When rhombohedral AuAgAl (R3m) is calculated with PBEsol (remark: doubtful), the mean Fermi speed is 9.567 10⁵ m/s. When rhombohedral AlBAs2 (R3m) is calculated with HSE06@PBE, the calculated band-gap energy is 1.20 eV. When coesite (SiO2) ((001) biaxial strain, ε = +1.5%) is calculated with r²SCAN, the energy relative to the unstrained structure is 3.021 meV per atom and the half-trace of the in-plane stress tensor (compression negative) is 3.201 GPa. We ran PBEsol on wurtzite GaSb (remark: doubtful: the gap is so narrow that the bands may be crossed or inverted) and found that its calculated band-gap energy is 0.08 eV. When GaSb (P63mc) is measured, the band gap is 0.84 eV (nanostructure, monochromated valence EELS onset).